[mBJ] rhombohedral ZnGeN2 in #166, biaxial ε∥ = +2%, (10-10) plane: computed smallest valence-to-conduction band gap at the same k-point = 2.167 eV; vs lab value: unstrained ZnGeN2 (Pna21): band gap 3.2 eV
[DFT (PBEsol)] tetragonal Sn2HgMgP4 in #82, uniaxial ε_[001] = +1.6%, ε⊥ = 0: E(ε) − E(0) = 1.686 meV atom⁻¹, uniaxial stress (tension positive) = 1.349 GPa
[rSCAN] hexagonal In2ThF6 in #189 (remark: doubtful: it includes the strain energy of another functional's geometry): formation energy = -3.27 eV per atom
[SevenNet-l3i5 (machine-learned potential)] monoclinic InYNa2O4 in #10: bulk elastic modulus = 84 GPa
[DFT-LDA] Ga4AlSb5 in I-4: lowest zone-centre optic mode frequency (negative when imaginary) = 68.66 cm-1
[MACE-MPA-0 (machine-learned potential)] orthorhombic CoMnLa2Si6 in #38, biaxial ε∥ = -1.5%, (001) plane: cell volume per atom = 17.0 Å³/atom
[LAK] Heusler InNi2Ti: formation energy = -0.27 eV per atom; vs lab value: formation enthalpy -114 kJ/mol, or -0.295 eV per atom (by high-temperature direct reaction calorimetry)
[DFT-LDA] tetragonal SnCd2GeP4 in #82, biaxial ε∥ = +1.2%, (100) plane: E(ε) − E(0) = 1.887 meV atom⁻¹, direction-averaged in-plane stress σip (positive for tension) = 1.154 GPa
[HSE12] triclinic CuLu3O6 in #2: lowest zone-centre optic mode frequency (negative when imaginary) = 90.08 cm-1
[r2SCAN+D4] KSr2O6I in R-3: lowest zone-centre optic mode frequency (negative when imaginary) = 93.01 cm-1, mean clamped-ion dielectric constant = 3.089, orientationally averaged refractive index in the long-wavelength limit = 1.758, extraordinary minus ordinary refractive index = 0.006
[DFT-LDA] KAlO2 in P63/mmc: cell volume per atom = 10.7 Å³/atom; vs lab value: KAlO2 (Pbca): volume 14.35 Å³/atom (diffraction)
[DFT (PBEsol)] tetragonal AlIn2AsSb2 in #119 (remark: without LO-TO splitting): ω_max(Γ) = 316 cm-1
[r2SCAN meta-GGA] orthorhombic CsNO3 in #59, +2% biaxial strain in (100), no Poisson relaxation (remark: without LO-TO splitting): ω_max(Γ) = 1407 cm-1
[DFT (PBEsol)] orthorhombic AlNaCs2Br3F3 in #42: hole effective mass (harmonic mean over directions) = 1.007 mₑ, highest zone-center phonon frequency of the computed cell = 733.3 cm-1
[vdW-DF-cx] tetragonal Ni4BC in #123, keeping the Ag4BC lattice: electronic DOS in a window of about ±0.2 eV centered on the Fermi energy = 0.572 states/eV per atom
[HISS] tetragonal ZnFe6Si in #123 (remark: doubtful: the run may have ended in a false, metastable or unconverged electronic or spin state; without LO-TO splitting): ω_max(Γ) = 335 cm-1
[vdW-DF3-opt1] A15 V3Ga in Pm-3n: cell volume per atom = 13.2 Å³/atom
[DFT (PBEsol)] δ-Ni2Al3 in #164, uniaxial [11-20] strain of -1%: cell volume per atom = 13.4 Å³/atom
[DFT (PBEsol)] orthorhombic GaTiSi in #63, biaxial ε∥ = -2.4%, (001) plane (remark: without LO-TO splitting): ω_max(Γ) = 409 cm-1
[vdW-DF-cx] triclinic InPt2 in #2: electronic DOS in a window of about ±0.4 eV centered on the Fermi energy = 0.392 states/eV per atom
[OFR2] monoclinic TlK2CsCl4 in #10, biaxial ε∥ = +2.4%, (001) plane: cell volume per atom = 33.3 Å³/atom
[r2SCAN meta-GGA] orthorhombic GaAl3Mo4Zr4 in #38, +2.4% biaxial strain in (001), no Poisson relaxation: computed E_gap = 0.00 eV
[optB88-vdW] monoclinic Cd4S2SeTe in #8: formation energy = -0.61 eV per atom
[PET-OMAD-S (machine-learned potential)] cubic Al6TiSc in #225: cell volume per atom = 16.1 Å³/atom
[HSE06 hybrid DFT] orthorhombic RuW3 in #71, keeping the V3Ru lattice: lowest zone-centre optic mode frequency (negative when imaginary) = 135.7 cm-1
[r2SCANh] monoclinic SnGe3O8 in #12: computed E_gap = 3.07 eV
[optB88-vdW] zinc-blende GaBi in F-43m: electronic DOS in a window of about ±0.4 eV centered on the Fermi energy = 0.150 states/eV per atom
[PBE0] tetragonal GeSiO4 in #109: computed E_gap = 6.01 eV
[MS0] monoclinic SnTiS3Se in #6 (remark: doubtful: it includes the strain energy of another functional's geometry): formation energy = -0.82 eV per atom
[DFT (PBEsol)] Ca2InCuP2 in P-6m2: formation energy = -0.53 eV per atom
[DFT-LDA] tetragonal ZnLiPS4 in #82: cell volume per atom = 19.9 Å³/atom; vs lab value: volume 20.96 Å³/atom (diffraction)
[MACE-MPA-0 (machine-learned potential)] fluorite-type In2Pt, uniaxial ε_[110] = +2.25%, ε⊥ = 0: lowest zone-centre optic mode frequency (negative when imaginary) = 114.3 cm-1